DFT results

## Cs2Pd4Al3Ge2 [P-3m1]
r2SCAN+rVV10 results
theoretical band gap: 0.00 eV

## AlAs [Pbca]
DFT-HSE06 results
theoretical band gap: 2.44 eV
experiment: AlAs (F-43m): band gap = 2.16 eV (approximate)

## CoAlSi2Te6 [R3]
DFT-HSE06 results
theoretical band gap: 1.62 eV

## Ti17Ta3PtAu11C16 [P3m1]
DFT-r2SCAN results
theoretical band gap: 0.00 eV

## tellurite (TeO2)
DFT-HSE06 results
theoretical band gap: 3.61 eV
experiment: optical gap = 3.7 eV (optical absorption)

## Cu6SnSi2S9 [Cc]
DFT-HSE06 results
theoretical band gap: 1.50 eV

## Ag3AlO4 [P-43n]
DFT-r2SCAN results
theoretical band gap: 0.00 eV

## Na2MgSbBr [P4/nmm]
HSE06 with spin-orbit coupling results
theoretical band gap: 1.48 eV

## FeSb8(BF4)7F36 [Pm]
DFT-HSE06 results
theoretical band gap: 5.10 eV

## Cd10P2O4S9F4 [P-4]
DFT-HSE06 results
theoretical band gap: 2.28 eV

## IrSbP [P213]
DFT-HSE06 results
theoretical band gap: 0.00 eV

## NaAgAl2F8 [P21/m]
DFT-HSE06 results
theoretical band gap: 5.24 eV

## Zn2SiO4-II
DFT-HSE06 results
theoretical band gap: 4.78 eV
experiment: Zn2SiO4 (willemite, R-3): band gap = 5.4 eV

## Ti2FeHg [P4/nmm]
DFT-r2SCAN results
theoretical band gap: 0.00 eV

## AgTcO4 [I41/amd]
DFT-r2SCAN results
theoretical band gap: 2.19 eV

## ordered Sc0.8In0.2N [I4/m]
TASK results
theoretical band gap: 1.75 eV

## BeZnAsI [P21/m]
DFT-HSE06 results
theoretical band gap: 2.20 eV

## TiVO3 [R3c]
DFT-HSE06 results
theoretical band gap: 1.34 eV

## LiTa5O13 [Pmc21], non-spin-polarized
DFT-r2SCAN results
theoretical band gap: 2.88 eV

## CsLa2Te3 [P63/mmc]
r2SCAN+rVV10 results
theoretical band gap: 0.00 eV

## TaCu3Po3Se [Cm]
DFT-HSE06 results
theoretical band gap: 0.85 eV

## Os3As2S4 [P21/c]
r2SCANh results
theoretical band gap: 0.75 eV

## SrBi2O4 [P21/m]
DFT-HSE06 results
theoretical band gap: 2.18 eV

## Ru2B3 [P63/mmc]
DFT-r2SCAN results
theoretical band gap: 0.00 eV

## LiAlSi2C3 [P63/mmc]
DD-r2SCANH results
theoretical band gap: 3.04 eV

## Fe2As [P4/nmm]
DFT-r2SCAN results
theoretical band gap: 0.00 eV
experiment: band gap = 0 eV (metallic, no gap)

## Y2GeTe4 [R-3m]
r2SCAN+rVV10 results
theoretical band gap: 1.37 eV

## Li2ScGe2 [I4/mmm]
DFT-r2SCAN results
theoretical band gap: 0.00 eV

## Rb2BaTi2O6 [I4/mmm]
DFT-r2SCAN results
theoretical band gap: 1.76 eV

## Na2Sn(PO4)2 [P-3]
DFT-HSE06 results
theoretical band gap: 5.82 eV

## Rh5IrAs3 [Imm2]
DFT-r2SCAN results
theoretical band gap: 0.00 eV

## CaHg2O2 [C2/m]
DFT-HSE06 results
theoretical band gap: 2.28 eV